Simulation summary

| formula | space group | system | method | remark | result | experiment |
|---|---|---|---|---|---|---|
| CaCu4Zn2 | I4/mmm, No. 139 | - | MACE-MPA-0 (machine-learned potential) | - | lowest q = 0 optical phonon frequency ν_opt (minus sign if imaginary) 87.97 cm-1 | - |
| Hf3Fe2CoPt6 | C2/m, No. 12 | - | MACE-MPA-0 (machine-learned potential) | - | Hill-averaged shear modulus GH 110.6 GPa; Young's modulus E in the Hill approximation 287.0 GPa; highest Gamma-point phonon wavenumber of the calculated cell 207.4 cm-1; ΔH_mix relative to HfCoPt2 (P4/mmm) and HfFePt2 (P4/mmm) 1.643 meV/atom; isotropic Poisson ratio (VRH) 0.297; polycrystalline P-wave velocity 4.760 km s⁻¹ | - |
| HfAuCu4 | F-43m, No. 216 | -1% equibiaxial strain in (001) | optB88-vdW | - | density of states within about 0.2 eV of the Fermi energy 0.505 states/eV per atom | - |
| ordered Hg0.25Zn0.75S0.25Te0.75 | P3m1, No. 156 | - | r2SCAN+rVV10 | doubtful: the gap is so narrow that the bands may be crossed or inverted | calculated minimum direct energy gap 0.056 eV | - |
| KNa2CuO2 | I4/mmm | - | r2SCAN | - | calculated band gap Eg 2.06 eV | - |
| ordered MoS0.5SeTe0.5 | Pm, No. 6 | -1% equibiaxial strain in (001) | SevenNet-l3i5+D3(BJ) (machine-learned potential) | - | mean atomic volume 20.1 A^3/atom | - |
| HHgOF | Pnma, No. 62 | - | TPSS | - | calculated minimum direct energy gap 0.666 eV | - |
| CdHg2S2Se | Cmc21, No. 36 | - | PBEsol | - | mean atomic volume 26.2 A^3/atom | - |
| WRu2Si | P4/mmm, No. 123 | - | HSE06 | - | density of states within about 0.2 eV of the Fermi energy 0.356 states/eV per atom; average band velocity magnitude at EF 7.787 10⁵ m/s | - |
| Sr3As2 | P-3m1, No. 164 | - | HSE06 | - | calculated minimum direct energy gap 1.427 eV | - |
| AlSn3C3N | Pm, No. 6 | - | HSE06 | - | lowest q = 0 optical phonon frequency ν_opt (minus sign if imaginary) 104.3 cm-1 | - |
| Sr2Pd3In | R-3m, No. 166 | - | PBEsol | without LO-TO splitting | ω_max(Γ) 210 cm-1 | - |
| MgZn2O3 | P3m1 | +1% biaxial strain in the (0001) plane | PBEsol | without LO-TO splitting | ω_max(Γ) 573 cm-1 | - |
| MgHfNiZn | F-43m, No. 216 | using the MgHfPtZn cell parameters | LDA | - | lowest q = 0 optical phonon frequency ν_opt (minus sign if imaginary) 88.55 cm-1 | - |
| delafossite AgInO2 | R-3m, No. 166 | ε = -3% along [11-20], all other strain components zero | WC | without LO-TO splitting | ω_max(Γ) 619 cm-1 | unstrained AgInO2 (3-layer polytype, R-3m): highest zone-centre phonon 614 cm⁻¹ (powder, Raman) |
| W3SiGe5 | C2 | +3.6% shear strain between [001] and [010] | r2SCAN | - | lowest q = 0 optical phonon frequency ν_opt (minus sign if imaginary) 114.9 cm-1 | - |
| ordered NbMo2.5W0.5 | I4/mmm, No. 139 | - | HSE06 | - | calculated band gap Eg 0.00 eV | - |
| Sn3PtS4Se4 | P3m1 | - | HSE06+D3(BJ) | - | calculated band gap Eg 1.54 eV | - |
| InMnVH6 | P312, No. 149 | - | PBEsol | - | ρ_calc 4.224 g cm⁻³; mean nearest-neighbour (NN) spacing 1.747 Å; cell parameter a 4.169 Å; ⟨d⟩ from the H site to its 2 NNs 1.731 Å | - |
| SrGaInS4 | P4/nbm | - | PBEsol | without LO-TO splitting | ω_max(Γ) 370 cm-1 | - |
| TiCoAgCu | F-43m, No. 216 | - | LDA | - | density of states within about 0.2 eV of the Fermi energy 0.934 states/eV per atom; average band velocity magnitude at EF 2.779 10⁵ m/s; maximum site-projected spin moment 0.000 μ_B | - |
| Ba2Cu3S5 | Cmmm, No. 65 | +3% equibiaxial strain in (001) | HSE06 | - | density of states within about 0.2 eV of the Fermi energy 0.218 states/eV per atom; strain energy 18.06 meV/atom; direction-averaged in-plane stress σip (positive for tension) 3.730 GPa | - |
| WRu2VC4 | Pmm2 | - | PBEsol | - | heat of formation 0.01 eV per atom | - |
| B5N3AsP | Amm2 | - | HSE06 | - | calculated band gap Eg 0.00 eV | - |